Computed values

B4 magnesium oxide
functional: DFT (PBE)
V/N: 12 Å^3/atom
observed: MgO (Fm-3m): volume = 9.35 Å³/atom (300 K, diffraction)

ZrPdAuIn (P4mm)
functional: SCAN
average DOS within approximately ±0.2 eV of the Fermi level: 0.347 states/eV per atom
mean Fermi velocity ⟨vF⟩: 6.647 10⁵ m/s